DFT results

[DFT (PBEsol)] orthorhombic Fe3Co2Pt (Cmmm, orthorhombic): volume = 12 Å³ per atom
[PBEsol+D3] monoclinic SnCN2H5IBr2 (Pm, monoclinic): volume = 18 Å³ per atom
[SevenNet-l3i5 (machine-learned potential)] orthorhombic ordered Sn0.5Si0.5O2 (C2221, orthorhombic): volume = 18 Å³ per atom
[MEAM (force field)] L10 CoPt: volume = 14 Å³ per atom; vs observed: volume = 13.34 Å³/atom (diffraction)
[rigid-ion Morse (force field)] bronze-phase titanium dioxide (remark: doubtful: it relaxed to a cell whose proportions differ from the given one's by over 8%): volume = 12 Å³ per atom; vs observed: TiO2 (P42/mnm): volume = 10.39 Å³/atom (diffraction)
[DFT (PBEsol)] rhombohedral CdAl4 (R-3m, rhombohedral): volume = 17 Å³ per atom
[AM05] PbSi3Ge4 (P-43m): volume = 24 Å³ per atom
[SevenNet-0 (machine-learned potential)] SnSe2 (Fd-3m): volume = 28 Å³ per atom; vs observed: SnSe2 (P-3m1): volume = 25.73 Å³/atom (diffraction)
[DFT (PBE)] tetragonal GaSn (I-4m2, tetragonal): volume = 24 Å³ per atom
[DFT (PBE)] M'-yttrium tantalate (P2/c, monoclinic): volume = 13 Å³ per atom; vs observed: volume = 12.25 Å³/atom (diffraction)
[DFT (PBE)] rock-salt BaO (Fm-3m): volume = 22 Å³ per atom
[DFT (PBEsol)] tetragonal ordered Hf0.75Zr0.25O2 (P-42m, tetragonal): volume = 11 Å³ per atom